DFT results

Q: What does HSE06@PBE give for cinnabar mercury telluride (P3₁21)?
A: The calculated widest DOS gap near the Fermi level EF is 0.802 eV and the calculated E_gap (HOMO-LUMO) is 0.802 eV.
Measurements on HgTe (F-43m) find a band gap of 0 eV (a semimetal, at an unstated temperature).

Q: What does r2SCAN give for the (110) surface plane of Ru₂Pt₂NiAl₅ (P4mm) (8.7-Å-thick slab) (remark: doubtful: it includes the strain energy of another functional's geometry)?
A: The surface energy γ is 1.72 J m-2.

Task: estimate the r2SCAN result for Bi substituting for Ge (site 1 of 4) in SnSi3Ge4 (P1) (1 in 16).
Answer: a-axis length 4.041 Å, b 7.022 Å, c-axis lattice parameter 7.037 Å, doped-site bond distance d_avg, averaged over the 4 nearest neighbours 2.713 Å and relative change in mean atomic volume 2.495 %

Task: estimate the PBE result for a P_O center (4-fold site) in hexagonal lanthanum oxide (16.7% P doping).
Answer: a-axis length 3.977 Å, c-axis lattice parameter 7.108 Å, doped-site bond distance d_avg, averaged over the 4 nearest neighbours 3.011 Å and relative change in mean atomic volume 17.00 %

Task: estimate the RPBE result for SnPbSi₄C₅Ge (Cm).
Answer: calculated E_gap 0.00 eV

Task: estimate the PBE result for MgCd₂Zn₂CoO₆ (Cm).
Answer: density ρ 5.424 g/cm^3, mean nearest-neighbor separation 2.019 Å, a-axis length 12.29 Å, b 3.375 Å, c-axis lattice parameter 8.149 Å and lattice parameter β (conventional cell) 104.4 degrees

Q: What does PBE+D3 give for a neutral As vacancy in Al4AsSb3 (Cm) (32-atom cell) (remark: doubtful: the moment doesn't fit the electron count, so bands are partly filled on this k-mesh)?
A: The net spin magnetisation per cell is 0.678 μB and the highest spin moment of any atom is 0.137 μB.

Q: What does PBEsol give for an Ir_Co center (14-fold site) in Ru₂Co₃Si₅ (P4/mmm) (1 out of 12)?
A: The a-axis length is 2.876 Å, the c-axis lattice parameter is 13.74 Å, the doped-site bond distance d_avg, averaged over the 14 nearest neighbours is 2.639 Å and the relative change in mean atomic volume is 1.383 %.

Task: estimate the r²SCAN+D3(BJ) result for Al₂B₂PN₃ (Fmm2) (remark: doubtful: the cell and its end members may not have kept one structure).
Answer: ΔH_mix relative to AlBN₂ (P4̄m2) and AlBP₂ (P4̄m2) 293.8 meV per atom

Q: What does PBEsol give for the (111) surface plane of copper (Cu) (6.2-Å-thick slab)?
A: The surface energy γ is 1.64 J m-2.
In the lab, Cu (Fm-3m) shows a mean surface energy of 1.67 J/m².

Q: What does PBE give for TaTiS₂Se₂ (C2/m)?
A: The density of states within about 0.2 eV of the Fermi energy is 0.411 states/eV per atom.

Q: What does PBE0@PBE give for a two-dimensional crystal of Hf₂ZrSe₆ (P3̄1m) (N = 4 layers)?
A: The ionisation energy is 6.24 eV.

Task: estimate the PBEsol result for the (100) surface of TeSe (C2) (16.7 Å film).
Answer: E_vac − E_CBM 4.97 eV

Task: estimate the HSEsol result for a B_Ge center in SnGeSiN₄ (P2₁/m) (16.7% B doping).
Answer: calculated widest DOS gap near the Fermi level EF 1.789 eV, calculated E_gap (HOMO-LUMO) 1.035 eV, net spin magnetisation per cell 1 μB and highest spin moment of any atom 0.464 μB

Q: What does PET-OMat-S (machine-learned potential) give for Ge₃Si₇C₂ (Cm)?
A: The compression modulus is 97 GPa.

Q: What does r²SCAN+rVV10 give for a neutral Va_N center in WC-type niobium nitride (36-site supercell, μ_Nb at the Nb-rich limit) (remark: doubtful: it includes the strain energy of another functional's geometry)?
A: The energy of formation is 2.13 eV.

Q: What does r2SCAN give for In₆AlGaSe₈ (P4̄2m) (remark: doubtful: it includes the strain energy of another functional's geometry)?
A: The ΔH_mix relative to In₃GaSe₄ (I4̄2m) and In₃AlSe₄ (I4̄2m) is 0.134 meV per atom.

Q: What does PBE+D3(BJ) give for a Sb_Te center in WMoSe₃Te (P3m1) (1 out of 4)?
A: The substitution energy E_sub is 1.03 eV.

Task: estimate the LDA result for the (0001) surface plane of α-quartz germanium dioxide (9.6-Å-thick slab) (remark: doubtful: it includes the strain energy of another functional's geometry).
Answer: surface energy γ 0.49 J m-2

Task: estimate the optB88-vdW result for a two-dimensional crystal of Nb₂CS₂ (R3̄m) (layer number N = 1) (remark: doubtful).
Answer: vacuum work function 5.88 eV

Task: estimate the PBEsol result for a neutral Sn_Se center (site 6 of 7) in SnGa₄Se₇ (Pc) (supercell of 24 atoms).
Answer: avg. 1NN radial relaxation around the defect (+ outward, − inward) -0.236 Å and max. displacement of host atoms 0.800 Å

Task: estimate the PBE0@PBE result for the (010) surface plane of GaAlB₂N₄ (Cm) (7.1-Å-thick slab).
Answer: ionisation energy 6.54 eV

Q: What does MS2 give for As substituting for S (site 1 of 2) in HgS (P63mc) (under +0.75% of biaxial strain in the (0001) plane, 1 in 16) (remark: doubtful: it includes the strain energy of another functional's geometry)?
A: The substitution energy E_sub is 1.13 eV.

Task: estimate the r2SCAN result for a two-dimensional crystal of W₂Se₃S (Cm) (N = 2 layers).
Answer: calculated E_gap 1.34 eV